Computed values

HfTa₃Nb₃C₇ (space group R3m), at 7.5 GPa
functional: DFT-r2SCAN
change in volume: -2.257 %

LaYCo₂CSi₂ (space group Cm)
functional: DFT-r2SCAN
mean distance from the Co site to its first shell of neighbours: 1.774 Å

TaAsP (space group P2/c)
functional: r2SCAN-L
volume: 17.2 Å³/atom

MgIn₂O₄ (space group Cmce)
functional: DFT-HSE06
volume: 12.3 Å³/atom

In₂Ga₃P₄Sb (space group R3m), -3% uniaxial strain along [11-20]
functional: DFT-r2SCAN
lattice constant a: 4.083 Å
lattice constant c: 50.39 Å
density: 4.788 g/cm³
mean distance to the nearest neighbour: 2.424 Å
shortest distance from In to its first shell of neighbours: 2.508 Å
longest distance from In to its first shell of neighbours: 2.560 Å

C₄H₆Cl₁₀Ge₄ (space group P1̄), -0.5% uniaxial strain along [010]
functional: HISS
theoretical band gap: 5.96 eV

CsCl-type CdO, at 12 GPa
functional: DFT (LDA)
density of states within about 0.2 eV of the Fermi level: 0.196 states/eV per atom
mean Fermi velocity: 1.721 10⁵ m/s

Ca₃P₂O₈ (space group Cmce)
functional: PET-OMat-S (machine-learned potential)
lowest optical phonon at the zone centre (negative if imaginary): 81.98 cm⁻¹

VMnPt₄Al₂ (space group P4mm)
functional: PET-OMat-S (machine-learned potential)
elastic constant C44: 77.06 GPa
highest zone-centre vibration of the computed cell: 317.0 cm⁻¹
Poisson's ratio (Hill average): 0.321
longitudinal speed of sound in a polycrystal: 4.606 km/s
transverse speed of sound in a polycrystal: 2.363 km/s
elastic Debye temperature: 321.7 K

VCu₅ (space group Cmmm)
functional: DFT-r2SCAN
density: 8.380 g/cm³
mean distance to the nearest neighbour: 2.535 Å
lattice constant a: 3.730 Å
lattice constant b: 10.67 Å
lattice constant c: 3.671 Å
mean distance from the Cu site to its 12 nearest neighbours: 2.580 Å

Nb2CrRh (space group P4/mmm)
functional: PET-OMat-S (machine-learned potential)
lowest optical phonon at the zone centre (negative if imaginary): 118.4 cm⁻¹

AgC₂N₃ (space group Cmcm), +1% uniaxial strain along [001]
functional: DFT-r2SCAN
mean electron effective mass: 0.44 m_e

CaNi₃Si₂ (space group P6/mmm)
functional: rMS-RPBEl
formation energy: -0.55 eV/atom

GdCo₂Ge₂ (space group I4/mmm)
functional: DFT-HSE06
net magnetic moment: 0.00 μB/atom

FeCo4Pt (space group P6/mmm)
functional: DFT-r2SCAN
lattice constant a: 4.047 Å
lattice constant c: 5.050 Å
density: 11.28 g/cm³
mean distance to the nearest neighbour: 2.399 Å
shortest distance from Fe to its first shell of neighbours: 2.525 Å
longest distance from Fe to its first shell of neighbours: 2.615 Å

SrMgGa₄ (space group P6/mmm)
functional: PET-OMAD-S (machine-learned potential)
formation energy: -0.35 eV/atom

TiNiCu₂ (space group P2₁/m)
functional: DFT-PBEsol
volume: 12.2 Å³/atom

BaLa₂Nb₂O₉ (space group I4/mmm), -0.5% uniaxial strain along [100]
functional: PET-MAD-S 1.6+D3(BJ) (machine-learned potential)
volume: 13.9 Å³/atom

PuSb (space group Fm-3m)
functional: MACE-MPA-0 (machine-learned potential)
volume: 31.0 Å³/atom
experiment: volume = 30.39 Å³/atom (diffraction)

MgZnSe2 (space group R3m), +2.4% biaxial strain in the (10-10) plane
functional: DFT-PBEsol
volume: 24.8 Å³/atom

InGa₂Se₃ (space group C2/m), on the lattice of InGa2Te3
functional: HSE06+D3(BJ)
theoretical smallest direct gap: 1.340 eV

Fe₄CoNi₂ (space group Fmm2), +3% biaxial strain in the (001) plane
functional: DFT-PBEsol
lattice constant a: 2.924 Å
lattice constant b: 4.037 Å
lattice constant c: 26.71 Å
density: 8.421 g/cm³
mean distance to the nearest neighbour: 2.394 Å
shortest distance from Co to its first shell of neighbours: 2.405 Å

BaSbAs (space group P2₁/m)
functional: TPSS
remark: doubtful: it includes the strain energy of another functional's geometry
formation energy: -0.87 eV/atom

Cs₂MgZnAg₂S₄ (space group C222)
functional: DFT-PBEsol
onset of strong absorption (10 per μm): 3.147 eV
reflectance at 589 nm: 19.73 %
refractive index at 589 nm: 2.598
extinction coefficient at 589 nm: 0.002
refractive index at 193 nm: 1.877
extinction coefficient at 193 nm: 1.556

MgZn₄S₃Te₂ (space group R3m)
functional: DFT-r2SCAN
theoretical smallest direct gap: 0.828 eV

ScNbBi (space group I4/mmm)
functional: PBEsol+DMFT
largest lasting moment of a d shell in the paramagnet: 0.120 μB
largest instantaneous moment of a d shell: 1.732 μB
mass enhancement of the quasiparticles: 1.065

Cr₂Mn₃Al (space group P4/mmm), -0.75% biaxial strain in the (100) plane
functional: DFT-r2SCAN
density of states within about 0.2 eV of the Fermi level: 0.501 states/eV per atom
energy relative to the unstrained cell: 2.094 meV/atom
mean in-plane stress, positive in tension: -3.939 GPa

CrPd₂ (space group Fmmm)
functional: DFT-PBEsol
net magnetic moment: 0.00 μB/atom

NbMo₆ (space group R3̄m), -1.2% biaxial strain in the (0001) plane
functional: DFT-r2SCAN
strain normal to the (0001) plane: 1.274 %

Ag₇Zr₆F₃₁ (space group R3̄), +0.5% uniaxial strain along [11-20]
functional: DFT-HSE06
lattice constant c: 9.891 Å
density: 5.568 g/cm³
mean distance to the nearest neighbour: 2.172 Å
shortest distance from Ag to its first shell of neighbours: 2.474 Å
longest distance from Ag to its first shell of neighbours: 3.188 Å
mean transverse strain: -0.186 %
experiment: unstrained Ag7Zr6F31 (R-3): a = 14.009, c = 9.79 Å (diffraction)

IrGa2Al6 (space group P-62m)
functional: DFT-r2SCAN
density of states within about 0.2 eV of the Fermi level: 0.277 states/eV per atom

Sr₂Ca₂Sb₂Se (space group I4/mmm)
functional: DFT (LDA)
volume: 32.5 Å³/atom